Simulation summary

When eta-Mn3N2 is calculated with r²SCAN, the net magnetic moment μ is 0.00 μB/atom. We ran GGA-PBEsol on cubic SrLaAgIn in F-43m and found that its elastic tensor component C44 is 27.21 GPa, its directionally averaged bare plasma frequency is 3.945 eV, its ν_H is 0.322, its polycrystalline P-wave velocity is 3.259 km/s, its S-wave velocity of the polycrystalline material is 1.668 km/s and its θ_D from the mean sound velocity is 181.0 K. When trigonal InGa5As6 in P3m1 is calculated with GFN1-xTB (tight binding) (remark: without LO-TO splitting), the ω_max(Γ) is 257 1/cm. We ran HSE on Zr2VC3 in P4/mmm (on the lattice of Ta2VC3) and found that its N(E) within ~0.4 eV of E_F is 0.252 states/eV per atom. When trigonal In3Al3P5Sb in P3m1 is calculated with GGA-PBEsol, the lowest ω_opt(Γ) (< 0 if imaginary) is 27.31 1/cm. We ran r²SCAN on orthorhombic Ca3SiO in Imma (under biaxial strain of +1% in the (001) plane) and found that its calculated lowest direct bandgap is 0.283 eV. Experimentally, unstrained Ca3SiO (Imma) has a band gap of 0.87 eV (powder, diffuse reflectance). When tetragonal HgZn4Te5 in I-4 is calculated with DD-r²SCANH+SOC, the calculated VBM–CBM gap is 1.60 eV. We ran GGA-PBEsol on monoclinic YSc2In2N5 in Cm (under biaxial strain of +3% in the (001) plane) and found that its calculated lowest direct bandgap is 1.295 eV. When α-AuO2F6 (pressure: 4 GPa) is calculated with PBEsol+SOC, the net magnetic moment μ is 0.11 μB/atom. We ran r²SCAN on Mg2ScSn in P4/mmm (+1.2% biaxial strain in the (001) plane) and found that its unit-cell edge length a is 4.408 Å, its unit-cell parameter c is 4.540 Å, its ρ is 3.995 g cm⁻³, its avg. NN distance r_NN is 3.117 Å, its shortest Sc–neighbor distance in the first coordination shell is 3.117 Å and its longest Sc–X distance (X = first-shell neighbor) is 3.164 Å. When ZrS in P4/nmm is calculated with GFN1-xTB (tight binding), the N(E) within ~0.2 eV of E_F is 3.760 states/eV per atom and the mean carrier speed at the Fermi energy is 0.789 10⁵ m/s. When trigonal Cd5ZnSe2Te4 in P3m1 is calculated with GGA-PBEsol, the elastic tensor component C33 is 76.31 GPa, the elastic tensor component C44 is 13.48 GPa, the ν_H is 0.346, the polycrystalline P-wave velocity is 3.386 km/s, the S-wave velocity of the polycrystalline material is 1.643 km/s and the θ_D from the mean sound velocity is 174.9 K. When rhombohedral CuGaGe2O6 in R3 is calculated with SevenNet-l3i5 (machine-learned potential), the G_Hill is 53.39 GPa, the Young's modulus (Voigt–Reuss–Hill average) is 142.6 GPa, the elastic tensor component C11 is 286.9 GPa, the elastic tensor component C12 is 127.6 GPa, the elastic tensor component C13 is 70.59 GPa and the elastic tensor component C33 is 217.2 GPa. We ran HSE on monoclinic LiO8 in Cm (pressure: 3 GPa) (remark: doubtful: it relaxed to a cell whose proportions differ from the given one's by over 8%) and found that its calculated VBM–CBM gap is 0.00 eV. We ran r²SCAN on rhombohedral CaB2SiO6 in R-3 (under biaxial strain of +2% in the (11-20) plane) and found that its atomic volume is 9.7 Å³ per atom. We ran LAK on CaCu5-type SrPt5 (under biaxial strain of +1.2% in the (10-10) plane) and found that its calculated VBM–CBM gap is 0.00 eV. When tetragonal Ti4IrZn in P4/mmm is calculated with HSE, the elastic tensor component C33 is 175.3 GPa, the elastic tensor component C44 is 141.4 GPa, the ν_H is 0.245, the polycrystalline P-wave velocity is 5.966 km/s, the S-wave velocity of the polycrystalline material is 3.466 km/s and the θ_D from the mean sound velocity is 457.6 K. When trigonal Co2Ga2Ge in P-3m1 is calculated with r²SCAN, the N(E) within ~0.2 eV of E_F is 0.634 states/eV per atom. When CaYC4 in Cmmm (+3% uniaxial strain along [001], other dimensions held) is calculated with PET-MAD-S 1.6 (machine-learned potential) (remark: without LO-TO splitting), the ω_max(Γ) is 1840 1/cm. When orthorhombic CoNiAgIr in Pmm2 (under uniaxial strain of +0.5% in the [010] direction) is calculated with HSE, the atomic volume is 14.4 Å³ per atom. We ran GGA-PBEsol on HgZnSSe in P3m1 and found that its atomic volume is 23.7 Å³ per atom. When HgZn3O4 in P-4m2 is calculated with HSE, the heat of formation is -1.16 eV atom⁻¹. We ran SevenNet-l3i5 (machine-learned potential) on Ti3C2N in I4/mmm and found that its G_Hill is 166.7 GPa, its Young's modulus (Voigt–Reuss–Hill average) is 408.9 GPa, its elastic tensor component C11 is 477.9 GPa, its elastic tensor component C12 is 158.7 GPa, its elastic tensor component C13 is 127.4 GPa and its elastic tensor component C33 is 464.6 GPa. When tetragonal GdSeF in P4/nmm is calculated with HSE, the heat of formation is -3.05 eV atom⁻¹. When rhombohedral CsN3 in R-3m is calculated with GGA-PBEsol, the atomic volume is 26.8 Å³ per atom. When trigonal Zr2TaSiC4 in P3m1 ((11-20)-plane biaxial strain: +3%, cell clamped out of plane) is calculated with MACE-MPA-0 (machine-learned potential), the lowest ω_opt(Γ) (< 0 if imaginary) is 65.13 1/cm. We ran HSE on β-AlCo (remark: doubtful) and found that its N(E) within ~0.4 eV of E_F is 0.253 states/eV per atom and its highest phonon frequency at q = 0 for the cell used in the calculation is 406.6 1/cm. When tetragonal CuNi4Al5 in P4/mmm is calculated with OFR2, the N(E) within ~0.2 eV of E_F is 0.382 states/eV per atom. We ran HSE on γ-Mg2SiO4 and found that its calculated VBM–CBM gap is 7.00 eV. Experiment gives Mg2SiO4 (forsterite, Pnma) a band gap of 8.8 eV. When tetragonal HfTaRh6 in P4/mmm is calculated with r²SCAN, the electrical resistivity at 300 K is 8.9 μΩ-cm. We ran rVV10 on rhombohedral Mo2SSeTe2 in R3m and found that its heat of formation is -0.44 eV atom⁻¹. When monoclinic Mg4Se3Te in Cm (under uniaxial strain of -0.5% in the [010] direction) is calculated with r²SCANh+SOC, the calculated lowest direct bandgap is 3.006 eV.